Calculated properties

rhombohedral Mg5SSeTe3 [R3m, rhombohedral] (uniaxial strain ε = -1.2% along [1-100]) was studied in r2SCAN, where its average electron effective mass equals 0.24 m_e.
Within PBEsol+SOC, trigonal LuZrSbO6 [P312, trigonal] is found to have an average electron effective mass of 0.45 m_e.
Within PBEsol, tetragonal Bi2O2Se [I4/mmm, tetragonal] (+1.5% shear deformation between [001] and [100]) is found to have an average electron effective mass of 0.16 m_e. When unstrained Bi2O2Se (body-centred tetragonal, I4/mmm) is measured, the electron mass is 0.14 m_e (single crystal, in the basal plane, 10 K, ARPES).
triclinic Ba10N4SeS3 [P1, triclinic] was studied in HSE12s+SOC, where its average electron effective mass equals 0.39 m_e.
alpha-Si3N4 [P31c] (+5.4% shear strain between [0001] and [11-20]) was studied in PBEsol, where its average electron effective mass equals 0.66 m_e. When Si3N4 (amorphous) is measured, the electron mass is 0.5 m_e (film, approximate value).
C8H6N2O2Se4 [P-1] (at 1.5 GPa) was studied in HSE06+D3(BJ) (remark: doubtful), where its average electron effective mass equals 0.56 m_e.
monoclinic Rb4CuAgP2 [Cm, monoclinic] was studied in PBEsol, where its average electron effective mass equals 0.40 m_e.
rhombohedral NiNa2Mn2O6 [R3, rhombohedral] (fixed NiAg2Mn2O6 cell) was studied in r2SCAN, where its average electron effective mass equals 3.91 m_e.